Crystal & Symmetry & measured & Method & Remark & Theoretical bandgap [eV] \\
\hline
magnesium niobate & P4₂/mnm & MgNb2O6 (Pbcn): optical gap = 4.2 eV (single crystal, 15 K, optical absorption edge) & DFT-HSE06 & - & 3.58 \\
silver tellurate & C2/c & - & DFT-HSE06 & - & 1.25 \\
BaNi₅Ge₂ & Immm & - & DFT-r2SCAN & - & 0.00 \\
SrBiAs & Cmcm & - & r2SCAN+rVV10 & - & 0.00 \\
FrLiMgTe2 & I-4m2 & - & DFT-HSE06 & - & 3.16 \\
CuAl5Se8 & P-42m & - & DFT-HSE06 & - & 2.22 \\
KLiCdH₄ & P6₃ & - & DFT-HSE06 & - & 5.12 \\
SrCuScSe₃ & Cmcm & - & DFT-HSE06 & - & 1.55 \\
CsGaF₄ & P4/mmm & - & DFT-HSE06 & - & 7.83 \\
K₂GeSe₄ & P2₁/c & - & DFT-HSE06 & - & 2.72 \\
LaIBr2 & Cmcm & - & DFT-HSE06 & - & 3.14 \\
Rh3PdSn4 & Pm & - & DFT-r2SCAN & - & 0.00 \\
MnGaAlO₄ & Cmcm & - & DFT-HSE06 & - & 2.83 \\
Cs₂MnAuSe₄ & Amm2 & - & DFT-HSE06 & - & 1.83 \\
C₁₈H₁₅ClN₂ & P-1 & - & DFT-HSE06 & - & 3.16 \\
La4SnTe3 & I4/mmm & - & DFT-HSE06 & - & 0.00 \\
C₁₂H₁₄Cl₂O₅S & P-1 & - & DFT-HSE06 & - & 3.12 \\
Au₂GeTe₃ & Imm2 & - & DFT-HSE06 & - & 0.00 \\
BiCuO₂ & C2/m & - & DFT-HSE06 & - & 2.06 \\
BaSrNi₂O₆ & P-6m2 & - & DFT-HSE06 & - & 3.10 \\
Na₂TcCl₂F₄ & C2/m & - & DFT-r2SCAN & - & 2.08 \\
La2NiCoO6 & P21/c & - & DFT-HSE06 & - & 1.23 \\
RbHoCdBr₆ & P-31c & - & r2SCAN+rVV10 & 4f levels left out & 4.01 \\
tritin tetroxide & P4₂/mbc & Sn3O4 (phase not stated): optical gap = 2.62 eV (hydrothermally grown microspheres) & DFT-HSE06 & - & 2.35 \\
NbSiO₄ & I4₁/amd & - & DFT-HSE06 & - & 2.25 \\
KEuCr₂O₈ & C2/m & - & DFT-HSE06 & - & 3.32 \\
KTl₂InBr₄ & P2/m & - & DFT-HSE06 & - & 2.33 \\
CaMg14NiO16 & Pmmm & - & DFT-HSE06 & - & 5.39 \\
Li₂Rh₂GeO₆ & C2/m & - & DFT-r2SCAN & - & 2.11 \\
Ag₅Se₂F & Cm & - & DFT-HSE06 & - & 0.00 \\
KMo(SO₄)₂ & P-3 & - & DFT-HSE06 & - & 3.96 \\
BiIn2WO8 & Cmmm & - & DFT-r2SCAN & - & 0.00 \\